Calculated properties

- cubic Zr6Ru7Al16 in Fm-3m: DFT-r2SCAN elastic shear modulus 77 GPa, E-modulus 198 GPa
- chalcopyrite MgSiAs2: r²SCAN+rVV10 formation energy per atom -0.41 eV/atom
- tetragonal Pt8Cd in I4/mmm: DFT-r2SCAN K_0 245 GPa
- gahnite (ZnAl2O4), (1 0 0) face: HSE06, as a correction to r²SCAN+rVV10 HSE06 ionisation potential (IP) 7.32 eV, E_vac − E_CBM (HSE06, most stable face) 1.27 eV
- RbYSe2 in R-3m: r²SCAN+rVV10 D_calc 4.57 g/cm3, formation energy ΔE_cp relative to the most competing phases -173 meV/atom, cohesive energy per atom 4.69 eV/atom
- rhombohedral KInO2 in R-3m: DFT-r2SCAN formation energy per atom -1.82 eV/atom
- monoclinic AgGeSiP3 in Cm, (1 1 -2) face: DFT-r2SCAN surface energy 0.62 J m⁻²
- tetragonal Nb4W5 in I4/mmm, (1 1 0) face: DFT-r2SCAN vacuum work function 4.59 eV
- orthorhombic LiTa5Ru6 in Immm, (3 2 3) face: DFT-r2SCAN surface energy 2.68 J m⁻²
- cubic Ge32TeSe31 in Pm-3m: DFT-HSE06 calculated bandgap energy 0.16 eV
- bixbyite In2O3 in Ia-3: the study of doping limits (r²SCAN+rVV10, against HSE06's band edges) p-type doping limit relative to the valence band maximum 0.82 eV, n-type doping limit below the conduction band minimum -2.13 eV
- trigonal Y2ScN3 in P-3m1: DFT-r2SCAN calculated bandgap energy 0.46 eV
- tetragonal Hf3Te2 in I4/mmm: vdW-DF3-opt2 formation energy per atom -0.60 eV/atom
- BaGaN in P4/nmm: r²SCAN+rVV10 mean specific surface energy of the Wulff polyhedron 0.51 J m⁻², flatness of the Wulff construction 1, elongation of the equilibrium crystal habit 1.08, energy of formation for a particle 5 nanometres in size -0.535 eV/atom
- stannite Cu2ZnGeTe4: DFT-HSE06 calculated E_g (direct) 0.58 eV, calculated E_g^SOC 0.28 eV, D_calc 5.86 g/cm3, formation energy ΔE_cp relative to the most competing phases -3 meV/atom; vs expt.: density 6.067 g/cm³ (stannite, 300 K, X-ray)
- CuAl3As2Se2 in P-4m2: DFT-HSE06 net spin moment 0.00 Bohr magnetons per atom
- triclinic MnCu3Si8P12 in P1: DFT-r2SCAN K_0 99 GPa
- MoNi15Si24 in P3m1, (10-12) surface, no spin: DFT-r2SCAN surface energy 1.65 J m⁻²
- rock-salt TiC in Fm-3m, (100) surface: r²SCAN+rVV10 surface energy 2.07 J m⁻²; vs expt.: TiC (Fm-3m): mean surface energy 1.19 J/m² (polycrystal)
- monoclinic PbMn15O4F24 in Cm: r²SCAN+U formation energy per atom -2.73 eV/atom
- trigonal Ti2NbC3 in P-3m1, (10-12) face: the study of adsorption in HSE06 (starting from r²SCAN's structures) HSE06 adsorption energy of H -0.41 eV
- orthorhombic LiGdO2 in Pnma: DFT-r2SCAN (remark: without LO-TO splitting) maximum zone-center phonon frequency (no LO-TO splitting) 662 cm^-1
- cubic MnGa4 in Im-3m, (1 1 0) face: RPBE adsorption energy of atomic nitrogen at the GGA-RPBE level 0.52 eV
- orthorhombic La2AuSi3 in Fmmm, (0 1 2) face: DFT-r2SCAN vacuum work function 3.50 eV
- orthorhombic CaLu2O4 in Pnma: DFT-HSE06 net spin moment 0.00 Bohr magnetons per atom
- Ca4HfTiO8 in Pnnm: the study of doping limits (r²SCAN, against HSE06's band edges) p-type doping limit relative to the valence band maximum 1.65 eV, n-type doping limit below the conduction band minimum 0.34 eV
- PbTi3O7 in P21/m: the study of doping limits (r²SCAN, against HSE06's band edges) n-type doping limit below the conduction band minimum 0.49 eV, p-type doping limit relative to the valence band maximum 0.81 eV
- monoclinic Sr2MgTeO6 in C2/m, (1 0 -1) face: r²SCAN+rVV10 surface energy 1.63 J m⁻²
- hexagonal Ba3OsN3 in P6_3/m: DFT-HSE06 calculated bandgap energy 0.49 eV
- monoclinic InAsTe3 in Cm, (3 1 -1) face: DFT-r2SCAN surface energy 0.15 J m⁻²
- hexagonal KSnSb in P6_3mc: HSE06+D3 calculated E_g (direct) 1.05 eV, calculated E_g^SOC 0.69 eV, D_calc 4.53 g/cm3, formation energy ΔE_cp relative to the most competing phases -31 meV/atom; vs expt.: optical gap 0.54 eV (from a Tauc plot for an indirect gap, at an unstated temperature, by diffuse reflectance)
- tetragonal K3Ta(O2)4 in I-42m: DFT-HSE06 calculated bandgap energy 5.47 eV